formula & symmetry & system & experiment & functional & remark & result \\
\hline
LiZn2 & P6/mmm & - & - & r2SCAN & - & density of states within about 0.2 eV of the Fermi level 0.255 states/eV per atom; mean Fermi velocity 10.32 10⁵ m/s \\
RhO2 & I41/amd, #141 & - & - & BLYP & - & density of states within about 0.2 eV of the Fermi level 0.835 states/eV per atom; energy relative to the rutile structure 172.3 meV/atom \\
TaSe2 & - & 2D form, uniaxial strain of -3% parallel to the shortest primitive vector & - & r2SCAN & - & density of states within about 0.2 eV of the Fermi level 0.752 states/eV per atom \\
PtSi & F-43m, #216 & - & - & PBEsol & - & density of states within about 0.2 eV of the Fermi level 0.403 states/eV per atom; mean Fermi velocity 9.583 10⁵ m/s; energy relative to the Pnma structure 374.8 meV/atom \\
ZrNb2CN2 & P-3m1, #164 & - & - & r2SCAN & - & density of states within about 0.2 eV of the Fermi level 0.366 states/eV per atom \\
CoPt2Ni & Pmmm & -4.5% biaxial strain in the (001) plane, other dimensions held & - & LDA & - & density of states within about 0.2 eV of the Fermi level 1.373 states/eV per atom; mean Fermi velocity 2.980 10⁵ m/s; spin polarisation near the Fermi level -11.02 %; largest spin moment on one atom 1.483 μB \\
MoReSe2Te2 & P3m1, #156 & - & - & LAK & - & density of states within about 0.2 eV of the Fermi level 0.612 states/eV per atom \\
In2Ga2N3As & P3m1, #156 & under 4 GPa & - & optB88-vdW & doubtful: the k-mesh, or the interpolation on it, may be too coarse & density of states within about 0.2 eV of the Fermi level 0.204 states/eV per atom \\
CoCuSnBi & P3m1 & on the lattice of AuCuSnBi & - & rSCAN & - & density of states within about 0.2 eV of the Fermi level 0.638 states/eV per atom; spin polarisation near the Fermi level -35.27 %; largest spin moment on one atom 1.569 μB \\
LaMn2Ge2 & I4/mmm, #139 & +1.12% [001]/[100] shear strain & unstrained LaMn2Ge2 (I4/mmm): ordered moment 3 μB (for Mn, 2 K, neutron diffraction) & PBE & - & density of states within about 0.2 eV of the Fermi level 0.665 states/eV per atom; spin polarisation near the Fermi level -32.11 %; largest spin moment on one atom 2.133 μB; energy relative to the unstrained cell 0.541 meV/atom; shear stress 0.873 GPa \\
Ge2Al2Te5 & P-3m1 & at 4 GPa & - & LDA (VWN) & doubtful & density of states within about 0.2 eV of the Fermi level 0.153 states/eV per atom \\
NbTa2Si6 & C222 & - & - & PBE & - & density of states within about 0.2 eV of the Fermi level 0.370 states/eV per atom \\